Simulation summary

formula, space group, system, functional, remark, result, experimental value
FeBr2, -, 2D sheet, PBEsol, -, calculated band gap 0.00 eV, -
Al2AsP, R3m, 2 + 2 superlattice, PBEsol, -, energy of formation -0.50 eV per atom, -
Ta2HfNbV2C4, Pm, 1/1 superlattice, r2SCAN, -, density 10.64 g/cm³; mean distance to the nearest neighbour 2.140 Å; lattice constant a 5.395 Å; lattice constant b 3.112 Å; lattice constant c 7.498 Å; β of the conventional cell 103.8 °, -
Ni, Fm-3m, -, LDA, -, net moment 0.59 μB per atom, saturation moment per atom = 0.6 μB (bulk value)
CuAu-ordered Ga2SbAs, P-4m2, 1 + 1 superlattice, LDA, "doubtful: the k-mesh, or the interpolation on it, may be too coarse", bulk modulus 65 GPa, -
ZnIn2S4, -, 2D sheet, PBE+D3(BJ), doubtful, work function 6.47 eV, -
Mg2Cu4SnSi, P-6m2, 1/1 superlattice, MACE-MPA-0 (machine-learned potential), -, energy of formation -0.06 eV per atom, -
Sc2ZrAs2S2, Pmmm, -, WC, -, density of states within about 0.4 eV of the Fermi level 0.358 states/eV per atom, -
Bi2FeRuO6, R3, 1/1 superlattice, MACE-MPA-0 (machine-learned potential), -, volume 13.0 Å³ per atom, -
PtSSe, -, "2D sheet, two monolayers in the same orientation, selenium above selenium", PBE+D3(BJ), -, lattice constant a 3.644 Å; mean distance to the nearest neighbour 2.445 Å; height between the outermost atoms 7.412 Å; spacing of the two layers' centres 4.866 Å, -
Tl2O, -, "2D sheet, 180°-twisted bilayer, Tl-on-Tl stacking", PBE+D3(BJ), -, ionization potential 4.50 eV, -
Cu2TaNbO6, R-3, 1/1 superlattice, MACE-MPA-0 (machine-learned potential), -, shear modulus (Hill average) 64.79 GPa; Young's modulus (Hill average) 175.3 GPa; highest zone-centre vibration of the computed cell 771.4 cm⁻¹; Poisson's ratio (Hill average) 0.353; longitudinal speed of sound in a polycrystal 6.302 km/s; transverse speed of sound in a polycrystal 3.001 km/s, -
WS2, -, sheet, r2SCAN+rVV10, doubtful: it includes the strain energy of another functional's geometry, energy of formation -0.91 eV per atom, -
hexagonal InGaO3, P63/mmc, -, WC, -, volume 11.8 Å³ per atom, volume = 11.42 Å³/atom (diffraction)
CdBr2, -, "2D sheet, bilayer, 0° twist, Br atop Cd", PBE+D3, -, electron affinity 4.16 eV, -
In4P2SbAs, P-4m2, 1/1 superlattice, PET-OMat-S (machine-learned potential), -, bulk modulus 48 GPa, -